Computed values

We ran DFT-r2SCAN on N₃NbSnSr in Pna2₁, #33 and found that its volume is 18.2 Å³ per atom. When BaSe₄V in P31c, #159 is calculated with DFT-r2SCAN, the volume is 26.3 Å³ per atom. We ran r2SCAN+rVV10 on stishovite (O₂Si) and found that its volume is 7.8 Å³ per atom. In the lab, it shows a volume of 7.77 Å³/atom (diffraction). When ClCuP in Cmcm, #63 is calculated with r2SCAN+rVV10, the volume is 19.1 Å³ per atom.